Compound & Space group & System & experiment & Functional & Remark & Result \\
\hline
Sc2AlN3 & No. 164 & +3% axial strain in the [1-100] direction & - & AM05 & without LO-TO splitting & highest-frequency Γ mode without LO–TO splitting 690 cm^-1 \\
FeIr & No. 166 & - & - & r²SCAN & - & maximum local spin moment 2.947 μ_B \\
PbGeO2 & No. 8 & - & - & GLLB-SC & - & hole effective mass (harmonic mean over directions) 2.719 mₑ \\
CeRhCd2In3 & No. 115 & - & - & GGA-PBE & doubtful: it includes the strain energy of another functional's geometry & E_f -0.34 eV per atom \\
NaAg2 & No. 227 & - & - & vdW-DF-cx & - & lowest optical phonon frequency at Γ (imaginary shown as negative) 48.25 cm^-1 \\
TaVSe5 & No. 26 & - & - & DFT-LDA & - & mean density of states in a window of roughly ±0.4 eV centred on E_F 0.539 states/eV per atom; spin polarization ratio near the Fermi energy 27.85 %; maximum local spin moment 1.065 μ_B \\
CuPt-ordered Ga2PAs & - & +1.5% axial strain in the [11-20] direction & unstrained Ga2PAs (alloy, F-43m): band gap = 2.0 eV (300 K) & HSE06@PBE & - & calculated band gap E_g 1.38 eV \\
Ag2AuSn & No. 225 & - & - & SevenNet-0 (machine-learned potential) & - & E_f -0.01 eV per atom \\
rock-salt PbSe & Fm-3m & - & shear modulus = 25.3 GPa (300 K, from measured sound speeds, ultrasonic pulse-echo), Young's modulus = 66.9 GPa (clausthalite), C11 = 123.7 GPa (rock salt, 298 K), C12 = 19.3 GPa (300 K), C44 = 16.42 GPa (rock salt, 195.8 K), Poisson's ratio = 0.27 (polycrystal, PECS sintered) & CHGNet 0.3.0 (machine-learned potential) & - & arithmetic mean of the Voigt and Reuss shear moduli 4.21 GPa; VRH Young's modulus 12.13 GPa; elastic modulus C11 41.32 GPa; elastic modulus C12 30.90 GPa; elastic modulus C44 3.65 GPa; ν (Hill average) 0.441 \\
Ga4PAs2Sb & No. 156 & - & - & r²SCAN & - & elastic modulus C44 35.65 GPa; ν (Hill average) 0.239; Vickers hardness H_V from an empirical formula 6.491 GPa; isotropic aggregate V_P 4.944 km s⁻¹; transverse elastic wave velocity in the polycrystal 2.897 km s⁻¹; Debye temperature from elastic wave velocities 333.6 K \\
Ti2Ta2Si3Ge & No. 25 & - & - & MACE-MPA-0 (machine-learned potential) & without LO-TO splitting & highest-frequency Γ mode without LO–TO splitting 352 cm^-1 \\
Lu4Ti3O12 & No. 148 & -3% equibiaxial strain in (0001) & - & mBJ & doubtful & m_e* 2.98 mₑ \\
TiNbS4 & No. 115 & - & - & MACE-MPA-0 (machine-learned potential) & - & B_0 105 GPa \\
Zr4TiC2N3 & No. 139 & - & - & LDA (VWN) & - & mean density of states in a window of roughly ±0.2 eV centred on E_F 0.317 states/eV per atom \\
NbMnCoAl & No. 216 & - & - & rSCAN & - & m_e* 0.90 mₑ \\
TiO2 & Fd-3m & - & TiO2 (phase not stated): density = 4.25 g/cm³ (theoretical density) & GGA-PBEsol & - & theoretical density 1.833 g/cm3; average nearest-neighbour interatomic distance 1.804 Å; unit cell dimension a 8.334 Å; average Ti-site bond length (4 nearest neighbors) 1.804 Å \\
wurtzite boron arsenide & - & - & - & r²SCAN & - & energy difference ΔE with respect to the zincblende phase 11.86 meV/atom \\
GaAlP2 & No. 160 & R3m ordering, 38% unlike pairs & - & MACE-MPA-0 (machine-learned potential) & - & average volume per atom 20.8 Å3/atom \\
Na2TaNbO6 & No. 123 & at 12 gigapascals & - & r²SCAN & - & H − H(Pmm2) 2.14 meV/atom \\
Cd2Zn2S3Se & No. 156 & +3% equibiaxial strain in (0001) & - & Stillinger-Weber (force field) & - & average volume per atom 24.0 Å3/atom \\
GeSi7C7Sn & P3m1 & +0.5% uniaxial strain along [0001] & - & GFN1-xTB (tight binding) & - & average volume per atom 12.6 Å3/atom \\
Nb3Mo5 & No. 12 & - & - & GGA-PBEsol & - & average volume per atom 16.0 Å3/atom \\
InGaSe2 & - & 2D slab, uniaxial strain of +1.6% parallel to the shortest primitive vector & - & GGA-PBE & - & average nearest-neighbour interatomic distance 2.590 Å; thickness t measured between outermost atomic centres 5.103 Å; minimum distance from Se to its nearest neighbors 2.537 Å; largest Se–ligand distance in the first coordination shell 2.650 Å; lateral strain ε_lat (in-plane) -0.415 % \\
gallium telluride & - & 2D slab & - & GGA-PBE & - & unit cell dimension a 4.128 Å; average nearest-neighbour interatomic distance 2.589 Å; thickness t measured between outermost atomic centres 5.025 Å; minimum distance from Te to its nearest neighbors 2.703 Å; largest Te–ligand distance in the first coordination shell 2.703 Å \\